Simulation summary

- Sr-åkermanite (MgSr2Si2O7): HSE lattice constant a 8.020 Å, c-axis lattice parameter 5.175 Å [lab value: a = 8.011, c = 5.164 Å (295 K, powder XRD)]
- MnPS3 [C2/m, #12]: optB86b-vdW lattice constant a 6.005 Å, lattice constant b 10.413 Å, c-axis lattice parameter 6.726 Å, ∠(a, c) 107.12 degrees [lab value: a = 6.05, b = 10.52, c = 6.8 Å (monoclinic layered, powder, 300 K, diffraction, on the paper's own axes)]
- scheelite-type WEuO4: RPBE lattice constant a 5.519 Å, c-axis lattice parameter 12.235 Å [lab value: a = 5.411, c = 11.936 Å (scheelite type)]
- cubic perovskite TlMnCl3 [Pm-3m]: r²SCAN lattice constant a 5.003 Å [lab value: a = 5.004 Å (G0, cubic perovskite, 300 K)]
- millerite (NiS): GGA-PBE lattice constant a 9.589 Å, c-axis lattice parameter 3.143 Å [lab value: a = 9.616, c = 3.152 Å (millerite)]
- scheelite-type WPbO4: r2SCAN0 lattice constant a 5.465 Å, c-axis lattice parameter 11.973 Å [lab value: a = 5.46, c = 12.05 Å (stolzite)]
- InHf2C MAX phase: RPBE lattice constant a 3.349 Å, c-axis lattice parameter 15.004 Å [lab value: a = 3.31 Å (powder, X-ray diffraction)]
- β-Nb3Br8: DFT-LDA lattice constant a 6.953 Å, c-axis lattice parameter 37.892 Å [lab value: a = 7.08, c = 38.975 Å (β)]